Calculated properties

## hafnia (HfO₂) (space group P4₂/nmc)
HISS results
theoretical smallest valence-to-conduction band gap at the same k-point: 7.233 eV
measured: HfO2 (monoclinic, P21/c): smallest direct gap = 5.61 eV (powder, 300 K, diffuse reflectance)

## LuCuSi (space group P63mc), +3% biaxial strain in the (0001) plane
HSEsol results
theoretical electronic band gap: 0.0 eV

## osmium tetroxide (OsO₄) (space group I4̄2m), at 6 GPa
DFT-LDA results
volume per atom: 12 Å3/atom
measured: OsO4 (C2) at ambient pressure: volume = 16.43 Å³/atom (diffraction)

## CsRbK2Br4 (space group P2/m)
GGA-PBEsol results
theoretical electronic band gap: 4.2 eV

## Al₈As₇Sb (space group P4̄m2)
PET-OMat-S+D3(BJ) (machine-learned potential) results
bulk modulus: 71 GPa

## Mg2TiO4 (space group C2/m), on the lattice of Mg2HfO4
r2SCAN+D3(BJ) results
lowest zone-center optical phonon frequency (negative if imaginary): -285.8 cm-1
average high-frequency dielectric constant: 3.954
long-wavelength index of refraction (isotropic average): 1.988
measured: unstrained Mg2TiO4 (cubic, Fd-3m): refractive index = 1.959 (at 589 nm)

## CuNiCaSi (space group P6₃mc)
WC results
DOS near EF (about ±0.2 eV): 0.408 states/eV per atom

## K₂Fr₂OBr₂ (space group I4/mmm), on the lattice of Fr2K2OI2
PBE0-1/3 results
theoretical smallest valence-to-conduction band gap at the same k-point: 3.462 eV